HSE gives In2Al2PAs3 (Cmm2) a calculated direct gap Eg,dir of 1.689 eV. rev-vdW-DF2 gives ZrS2 (P63/mmc) a mean atomic volume of 22.2 A^3/atom. GGA-PBEsol predicts that MgAl₂PbO₆ (R3, no. 146) (with the lattice vectors of MgAl₂GeO₆) has a Hill shear modulus of 122.7 GPa, a VRH Young's modulus of 318.9 GPa, an elastic stiffness constant C11 of 478.9 GPa, an elastic stiffness constant C12 of 235.6 GPa and an elastic stiffness constant C13 of 164.7 GPa. BEEF-vdW predicts that NaCaLuH₆ (P6̄, no. 174) (biaxially strained by -0.8% in the (112̄0) plane) has a mean atomic volume of 11.0 A^3/atom. Measurements on C52H46O4 (P-1) at ambient pressure find a volume of 9.51 Å³/atom (100 K, diffraction). PET-MAD-S 1.6+D3(BJ) (machine-learned potential) gives C52H46O4 (P-1) (at 3 GPa) a mean atomic volume of 7.9 A^3/atom. vdW-DF3-opt2 gives YZnSn₂ (P4/nmm, no. 129) (ε_[100] = +3.6%, uniaxial) a density of electronic states g(E) within roughly 0.2 eV on either side of the Fermi level of 0.418 states/eV per atom. MACE-MPA-0 (machine-learned potential) predicts that WRhNi₂ (I4/mmm, no. 139) (biaxially strained by -0.5% in the (100) plane) has an E_strained − E_unstrained of 0.729 meV atom⁻¹ and a mean in-plane stress σ∥ (positive = tensile) of -1.827 GPa. PET-OMat-S (machine-learned potential) gives SrAu₂ZnSn (F222, no. 22) (F222 ordering) an aggregate shear-wave velocity VS of 1.131 km/s and a Debye temperature (elastic) of 132.3 K. When unstrained BaMn2Ge2 (I4/mmm) is measured, the ordered moment is 3.6 μB (for Mn, 2 K, neutron diffraction). GGA-PBEsol predicts that BaMn₂Ge₂ (I4/mmm, no. 139) (biaxially strained by +1% in the (001) plane) has a density of electronic states g(E) within roughly 0.2 eV on either side of the Fermi level of 0.626 states/eV per atom, a spin polarization near the Fermi level of -47.82 %, a highest spin magnetic moment among all atomic sites of 2.265 μB, a magnetocrystalline anisotropy energy (MAE, easy axis positive) of 0.342 meV atom⁻¹, a MCA energy density (+ easy axis, − easy plane) of 2.701 MJ/m³ and a mL (most magnetic element) of 0.029 μB. PET-OMat-S (machine-learned potential) predicts that Ti₃Fe₂Pt (P4/mmm, no. 123) has a Hill shear modulus of 65.99 GPa, a VRH Young's modulus of 176.6 GPa, an elastic stiffness constant C11 of 306.7 GPa, an elastic stiffness constant C12 of 87.41 GPa, an elastic stiffness constant C13 of 141.2 GPa and an elastic stiffness constant C33 of 288.4 GPa. PET-MAD-S 1.6 (machine-learned potential) predicts that Nb₄VB₆ (Cmmm, no. 65) has a formation energy of -0.82 eV per atom. mBEEF predicts that Y2Sn3Si2 (C2/m) has a mean atomic volume of 23.2 A^3/atom. MS2 predicts that an atomically thin sheet of Ga₄TeSeS₂ (uniaxial strain of +1.5% parallel to the shortest primitive vector) has a calculated energy gap of 1.86 eV. HSE gives Mg2TiSiN4 (Pmn21) a mean atomic volume of 11.4 A^3/atom. rVV10 gives CH₃SiNO (Pnma, no. 62) an electron band mass of 1.06 m₀. HSE gives HfIrAu (Cmcm) (remark: without LO-TO splitting) a top zone-centre optical mode of 203 1/cm.